According to LDA, orthorhombic TiNiSi (space group Pnma) has an atomic volume of 12.5 Å3/atom. Experiment gives it a volume of 13.19 Å³/atom (diffraction).

According to revTPSS, Rb$_{2}$SrMgSb$_{2}$ (rubidium strontium magnesium antimonide) (space group No. 115) has an atomic volume of 39.9 Å3/atom.